Computed values

- rhombohedral indium sesquioxide, -1.5% [1-100] uniaxial strain: HSE volume 13 Å³/atom; vs experiment: unstrained In2O3 (R-3c): volume 12.61 Å³/atom (diffraction)
- C4H5N3O5 (P-1): rVV10 volume 9 Å³/atom; vs experiment: volume 9.84 Å³/atom (170 K, diffraction)
- Al2SeSn (I-42d, no. 122), external pressure of 4 GPa: BEEF-vdW volume 26 Å³/atom
- O7Pb2Sr3 (I4/mmm, no. 139): r²SCAN volume 16 Å³/atom